| Crystal | Space group | System | Theory | Remark | Result | measured |
|---|---|---|---|---|---|---|
| ScTaO4 | P-4m2 | - | GGA-PBE | doubtful: it includes the strain energy of another functional's geometry | enthalpy of formation -3.00 eV atom⁻¹ | - |
| ordered Hf₀.₅Zr₀.₅GeO₄ | I4̄, no. 82 | +1% biaxial strain parallel to (001) | AM05 | - | calculated Eg^dir 3.708 eV | - |
| ordered Cd₀.₂Zn₀.₈O | Cm, no. 8 | +1.6% biaxial strain parallel to (001) | GGA-PBEsol | - | calculated E_gap 0.20 eV | - |
| Cr₂O₃ (chromium(III) oxide) | R3̄c, no. 167 | - | LDA | - | atomic volume 8.9 Å3/atom | volume = 9.66 Å³/atom (diffraction) |
| ordered Hf₀.₂₅Zr₀.₂₅Ti₀.₅GeSi | C222, no. 21 | -1.5% uniaxial deformation along [010] | LAK | - | DOS near EF (about ±0.4 eV) 0.312 states/eV per atom | - |
| ZrW2 | Fd-3m | +2.4% uniaxial strain along [111] | PET-MAD-S 1.6 (machine-learned potential) | - | atomic volume 18.9 Å3/atom | unstrained ZrW2 (Fd-3m): volume = 18.36 Å³/atom (diffraction) |
| Fe₃Co₂ | C2/m, no. 12 | +1% biaxial strain parallel to (010) | EAM (force field) | - | E(ε) − E(0) 1.039 meV atom⁻¹; direction-averaged in-plane stress σip (positive for tension) 1.500 GPa | - |
| LuSi₂NbO₈ | I4̄m2, no. 119 | - | GGA-PBE | - | calculated Eg^dir 2.976 eV | - |
| BaAg₂Al | R3̄m, no. 166 | - | PET-OMat-S (machine-learned potential) | - | enthalpy of formation -0.26 eV atom⁻¹ | - |
| α-cristobalite SiO2 | P41212 | - | revPBE | - | calculated Eg^dir 5.695 eV | SiO2 (P42/mnm): optical gap = 8.75 eV (single crystal, 290 K, optical absorption threshold) |
| ordered In₀.₅Al₀.₅N | Pmmn, no. 59 | - | GGA-PBE | - | calculated E_gap 1.73 eV | In0.5Al0.5N (alloy, wurtzite, P63mc): optical gap = 2.56 eV (film, sputtered on sapphire, degenerate n-type 10^20-10^21 cm-3, Burstein-Moss shifted) |
| ordered Ga₀.₅Al₀.₅P₀.₅Sb₀.₅ | R3m, no. 160 | - | LDA | - | atomic volume 23.9 Å3/atom | - |
| ordered W₀.₅Mo₀.₅ | Cmme, no. 67 | - | GGA-PBE | - | DOS near EF (about ±0.2 eV) 0.548 states/eV per atom; ⟨vF⟩ 7.379 10⁵ m/s | - |
| MoPt₉ | P6̄m2, no. 187 | - | r2SCAN+SOC | - | DOS near EF (about ±0.2 eV) 1.236 states/eV per atom | - |
| SnSi₂O₆ | C2, no. 5 | - | rigid-ion Morse (force field) | doubtful: it relaxed to a cell whose proportions differ from the given one's by over 8% | atomic volume 14.8 Å3/atom | - |
| Li₂TiMoO₆ | R3, no. 146 | - | GGA-PBE | - | atomic volume 10.4 Å3/atom | - |
| TaSnSe₄ | - | two-dimensional crystal, uniaxial Δa/a0 = -3%, with a the shortest lattice vector | GGA-PBEsol | - | DOS near EF (about ±0.2 eV) 0.364 states/eV per atom; E(ε) − E(0) 5.308 meV atom⁻¹; uniaxial stress (tension positive) -1.126 N/m | - |
| ordered Ge₁.₅Si₁.₅N₄ | P6̄, no. 174 | -0.8% biaxial strain parallel to (0001) | GGA-PBEsol | doubtful | harmonic mean of the directional hole effective masses 9.033 m_e | - |
| In₃Ga₂AlN₆ | Cm, no. 8 | - | GFN1-xTB (tight binding) | - | bulk modulus 86 GPa | - |
| ordered Sn₀.₂₅Si₀.₇₅ | R3m, no. 160 | - | HSE | - | calculated E_gap 0.67 eV | - |
| ScAlO₃ (scandium aluminate) | R32, no. 155 | R32 ordered phase, 88% dissimilar pairs | MACE-MPA-0 (machine-learned potential) | - | Debye temperature from elastic constants 740.8 K | - |
| Mg2SbBr | R-3m | - | MACE-MPA-0 (machine-learned potential) | - | enthalpy of formation -0.71 eV atom⁻¹ | - |
| ordered Cd₀.₂Hg₀.₈S | R3m, no. 160 | - | PET-OMAD-S (machine-learned potential) | - | softest optical mode frequency at q = 0 (negative if unstable) 17.84 cm^-1 | - |
| ordered LiNb₀.₅Ta₀.₅O₃ | R3̄, no. 148 | R3̄ ordered phase, 0% dissimilar pairs | LAK | doubtful: it includes the strain energy of another functional's geometry | relative energy vs. R3 ordering -2.077 meV atom⁻¹ | - |